| crystal | symmetry | system | method | remark | result | observed |
|---|---|---|---|---|---|---|
| orthorhombic magnesium silicon nitride | Pna2_1 | - | a fit to the RPA's screening (on r²SCAN's bands) | - | inverse range of the screening 1.39 Å⁻¹ | - |
| Fe3Cr5S12 | P3 | - | DFT (r2SCAN) | - | density 3.87 g/cm³; energy above competing phases 45 meV/atom; cohesive energy 4.16 eV/atom | - |
| Cr2VO6 | Cmcm | - | r²SCAN+U | the magnetic order is undecided | largest atomic moment 2.38 μB; magnetisation 0.00 T; lead of parallel spins over the best other order -4 meV per magnetic atom | - |
| BaAgSb | P-6m2 | - | DFT (r2SCAN) | - | density 6.33 g/cm³; energy above competing phases 32 meV/atom; cohesive energy 3.39 eV/atom | - |
| Ti2VRu2PdSb3 | Imm2 | no spin | DFT (r2SCAN) | - | formation energy -0.57 eV/atom | - |
| Pb2VO2F5 | P-1 | - | hybrid DFT (HSE06) | - | calculated band gap 3.88 eV | - |
| LuY2O4I | P4/mmm | - | hybrid DFT (HSE06) | - | volume 17.8 Å³/atom | - |
| V3O4 | Imma | - | r²SCAN+U | - | largest atomic moment 1.86 μB; magnetisation 0.28 T; size of the spin polarisation at Fermi level 59 %; lead of parallel spins over the best other order -34 meV per magnetic atom | - |
| LiMnCl4 | P2_12_12 | - | r²SCAN+U | - | largest atomic moment 3.78 μB; magnetisation 0.36 T; lead of parallel spins over the best other order 2.1 meV per magnetic atom | - |
| OsSbP | Pmn2_1 | - | DFT (r2SCAN) | - | volume 18.1 Å³/atom | - |
| Zn2GaB3S8 | P-4 | - | DFT (r2SCAN) | - | calculated band gap 3.20 eV | - |
| Na3(BF4)I2 | Cmc2_1 | - | DFT-PBE | - | density 2.18 g/cm³; energy above competing phases 36 meV/atom; cohesive energy 3.92 eV/atom | - |
| LiNbSe2 | P31m | - | r²SCAN+rVV10 | - | volume 18.7 Å³/atom | - |
| Bi2CoTcO6 | R3 | - | DFT (r2SCAN) | - | net magnetic moment 0.00 μB/atom | - |
| OsSbS | P21/c | - | vdW-DF3-opt2 | - | formation energy -0.28 eV/atom | - |
| LaB4 | P4/mbm | - | DFT (r2SCAN) | - | net magnetic moment 0.00 μB/atom | - |
| calcite lutetium orthoborate | R-3c | - | r²SCANh | - | volume 11.2 Å³/atom | volume 11.31 Å³/atom (diffraction) |
| CsYZnTe3 | Cmcm | - | DFT (r2SCAN) | - | energy given off on taking up O2 7.28 eV per molecule; mass that the first step takes up as O2 2.4 % | - |
| TlLaO2 | P-3m1 | - | r²SCAN+rVV10 | - | volume 19.1 Å³/atom | - |
| calcium titanium trioxide (CaTiO3) | R-3c | - | PBE with ACBN0's U's | - | calculated band gap by ACBN0 3.62 eV | CaTiO3 (Pnma): band gap 3.5 eV (powder) |
| Ni3IrO6 | R-3 | - | r²SCAN+U | - | volume 10.3 Å³/atom | - |
| LiNdMnGe2 | I-4m2 | - | DFT (r2SCAN) | 4f moments left out | net magnetic moment 0.77 μB/atom | - |
| K2Mn3F12 | R-3m | - | r²SCAN+U | the magnetic order is undecided | net magnetic moment 0.65 μB/atom | - |
| AcZn2GeSi | P4/nmm | - | r²SCAN+rVV10 | - | formation energy -0.45 eV/atom | - |
| strontium lutetium oxide (SrLu2O4) | Pnma | - | DFT-PBEsol | - | formation energy -3.41 eV/atom | - |
| Cs3Fe2Cl9 | P6_3/mmc | - | r²SCAN+U+rVV10 | - | density 3.47 g/cm³; energy above competing phases -47 meV/atom | - |
| CaGe3Br8 | R-3m | - | r²SCAN+rVV10 | - | volume 29.8 Å³/atom | - |
| full-Heusler Co2TiSi | - | - | r²SCAN+rVV10 | - | density 6.95 g/cm³; energy above competing phases -105 meV/atom; cohesive energy 5.63 eV/atom; states at Fermi level 0.20 per eV per atom | - |
| CoPt2SnSe8 | C2/m | NSP calculation | r²SCAN+rVV10 | - | volume 21.1 Å³/atom | - |
| MnFeNi6 | P4/mmm | - | DFT (r2SCAN) | - | net magnetic moment 1.35 μB/atom | - |
| Lu3ScO6 | R-3 | - | HSE06, of the electrons alone, at long wavelengths | - | refractive index 1.917; birefringence 0.020 | - |
| Ti4TcPtB2 | I4/mcm | - | DFT (r2SCAN) | - | volume 13.4 Å³/atom | - |